Computed values

At the PET-OMAD-S (machine-learned potential) level, monoclinic InGa$_{2}$Al$_{3}$As$_{4}$Sb$_{2}$ (Cm) (+3% uniaxial strain along [100]) (remark: without LO-TO splitting) shows a top zone-centre optical mode of 338 cm-1.
According to HSE, TaNb3Au (Cmmm) has an average volume per atom of 18 Å3/atom.
At the HSE level, Mg5S4Se (C2/m) (remark: doubtful) shows an effective mass of electrons of 0.32 m_e.
At the DD-RSH-CAM level, orthorhombic ordered Mg$_{0.75}$Cd$_{0.25}$O (Pmmm) (+0.75% uniaxial strain along [100]) shows a calculated minimum direct band gap of 5.976 eV.
According to r²SCAN, Ba2BiSbO6 (C2/m) has an E$_{f}$ of -2.2 eV atom⁻¹.
At the MACE-MPA-0 (machine-learned potential) level, trigonal Ru$_{3}$Ir$_{2}$Ag (P3m1) shows an average volume per atom of 15 Å3/atom.
According to GGA-PBEsol, orthorhombic Sr$_{2}$ZnSbBi (Cmc2$_{1}$) (remark: doubtful: the gap is so narrow that the bands may be inverted) has an effective mass of electrons of 0.07 m_e.
At the rVV10 level, tetragonal Cu$_{2}$CrS$_{4}$ (P-42m) (-1% biaxial strain in the (001) plane) shows an average volume per atom of 20 Å3/atom.
At the rVV10 level, rhombohedral ordered InSe$_{0.75}$S$_{0.25}$ (R3m) (+1% biaxial strain in the (0001) plane) (remark: without LO-TO splitting) shows a top zone-centre optical mode of 239 cm-1.
According to HSE, trigonal Al$_{3}$Co$_{2}$ (P-3m1) has an E$_{f}$ of -0.2 eV atom⁻¹.
At the GGA-PBEsol level, rhombohedral BaPdH$_{6}$ (R-3m) (on the lattice of SrPdH6) shows a lowest zone-center optical phonon frequency (negative if imaginary) of 113.2 cm-1.
According to PET-MAD-S 1.6 (machine-learned potential), In2AlGaTeSe3 (Cm) has an E$_{f}$ of -0.6 eV atom⁻¹.
At the AM05 level, tetragonal Li$_{5}$AgSb$_{2}$O$_{8}$ (P-4) (remark: doubtful: the cell and its end members may not have kept one structure) shows a mixing enthalpy with respect to P-43n Ag$_{3}$SbO$_{4}$ and P-43n Li$_{3}$SbO$_{4}$ of 10.02 meV per atom.
In the lab, CdF2 (Fm-3m) shows a refractive index of 1.56 (C1 (fluorite), at 589 nm). According to HSE06+BSE, fluorite CdF$_{2}$ has a ground-state direct-exciton binding energy of 0.913 eV and a refractive index at 589 nm including excitonic effects of 1.662.
At the HSE level, hexagonal ZrAuAl (P6$_{3}$/mmc) shows an E$_{f}$ of -0.7 eV atom⁻¹.
Experiment gives HgI (I4/mmm) a volume of 35.39 Å³/atom (diffraction). According to rVV10, orthorhombic HgI (Cmme) has an average volume per atom of 38 Å3/atom.
According to rVV10, orthorhombic B$_{2}$Se$_{2}$ClF (Amm2) has a direction-averaged hole mass m$_{h}$ (harmonic mean) of 0.776 m_e, a frequency of the highest optical mode at Γ in the computed cell of 1270 cm-1 and a mixing enthalpy with respect to Amm2 BSeF and Amm2 BSeCl of 1.529 meV per atom.
According to PBE0, triclinic Pb$_{3}$Sn$_{3}$Se$_{4}$S$_{2}$ (P1) (remark: doubtful: it includes the strain energy of another functional's geometry) has a mixing enthalpy with respect to R3m PbSnSe$_{2}$ and R3m PbSnS$_{2}$ of 3.141 meV per atom.
At the TM level, Ta2NbAsN2 (Amm2) shows an electronic density of states near the Fermi level (within about 0.2 eV) of 0.078 states/eV per atom.
At the AM05 level, tetragonal LiCd$_{2}$AlO$_{4}$ (I-42m) shows an effective mass of electrons of 0.28 m_e.
At the optB88-vdW level, tetragonal Cu$_{2}$VS$_{4}$ (P-42m) shows an electronic density of states near the Fermi level (within about 0.4 eV) of 0.630 states/eV per atom.
At the GGA-PBEsol level, orthorhombic HfGe (Cmcm) (remark: doubtful) shows an average Fermi velocity of 4.376 10⁵ m/s.
At the HSE level, orthorhombic Ta$_{2}$NbV$_{3}$Mn$_{6}$ (Cmmm) shows a calculated VBM–CBM gap of 0.0 eV.
At the PET-OMat-S (machine-learned potential) level, FeCo2PtB2 (Fmm2) shows a frequency of the highest optical mode at Γ in the computed cell of 534.8 cm-1.